First-principles data

crystal  symmetry  case  theory  calculated band gap [eV]  lab value
GaAlO3  R-3  -  PBE0@PBE  6.62  GaAlO3 (alloy, R-3c): band gap = 6.45 eV (film, XPS energy-loss onset)
scheelite-type CaZnF4 (001) surface  -  11.2 Å thick  DFT (LDA)  4.67  -
CdSb-type zinc monoantimonide (001) surface  -  12.3 Å thick  HSE06@PBE  0.68  bulk ZnSb (Pbca): band gap = 0.5 eV (298 K)
CdAs (010) surface  Pbca  7.8 Å thick  HSE06@PBE  1.24  -
1T-hafnium disulphide  -  freestanding sheet, 5L  HSE06@PBE  1.88  bulk HfS2 (P-3m1): band gap = 2.0 eV (indirect)
VMoGe4 (010) surface  P21/m  6.9 Å thick  DFT-r2SCAN  0.00  -
In3GaAs2Sb2 (010) surface  Cm  6.6 Å thick  DFT-HSE06  0.84  -
pyrite-type platinum diphosphide (001) surface  -  5.7 Å thick  SCAN  0.63  -
IrCoGeSi (001) surface  P21  9.6 Å thick  DFT-PBE  0.00  -
yttrium orthoscandate  P21/m  -  DFT-r2SCAN  4.65  YScO3 (phase not stated): band gap = 5.8 eV (film, co-sputtered on Ge)
TeSe5 (100) surface  C2  10.5 Å thick  PBE0@PBE  1.96  -
GeSb2Se2Te2  R3m  freestanding sheet, 1L nanosheet  TPSS  0.58  -
Mg3ZnO4  I4/mmm  (100) surface, 8.5 Å film  DFT-PBE  2.31  -
In2GaSb3  Pm  -  DFT-r2SCAN  0.00  -
BiCuSeO (100) surface  P4/nmm  3.9 Å thick  DFT-HSE06  1.16  bulk BiCuSeO (tetragonal ZrSiCuAs-type, P4/nmm): band gap = 0.84 eV (powder, UV-Vis-NIR diffuse reflectance)
C40 vanadium disilicide (0001) surface  P6422  6.3 Å thick  BLYP  0.00  bulk VSi2 (P6222): band gap = 0 eV (a metal, no gap)